Mg₂Cu₂Ga₃ [C2/m, No. 12] by r²SCAN → mean atomic volume 16.0 A^3/atom
Cl [Cmce, No. 64], +2.25% strain applied along the [100] axis by rev-vdW-DF2 → mean atomic volume 26.0 A^3/atom; vs measured: unstrained Cl (Cmce): volume = 28.86 Å³/atom (113 K, diffraction)
BeCu₂SiTeSe₃ [P1, No. 1], P1-type order, 67% pairs of dissimilar atoms by PBEsol → mean atomic volume 20.6 A^3/atom
ScPbIO₆ [P312, No. 149] by MS-B86bl → mean atomic volume 15.2 A^3/atom
CdHg₄STe₄ [Imm2, No. 44] by r²SCAN → mean atomic volume 33.4 A^3/atom
LaZr₂Sn [Cmcm, No. 63] by r²SCAN → mean atomic volume 28.1 A^3/atom
HfZr [P6̄m2, No. 187], under biaxial strain of +1% in the (0001) plane by SevenNet-l3i5 (machine-learned potential) → mean atomic volume 23.2 A^3/atom
YS [P6₃/mmc, No. 194], NiAs-type before relaxation by PET-OMat-S (machine-learned potential) → mean atomic volume 21.7 A^3/atom; vs measured: YS (Fm-3m): volume = 20.65 Å³/atom (diffraction)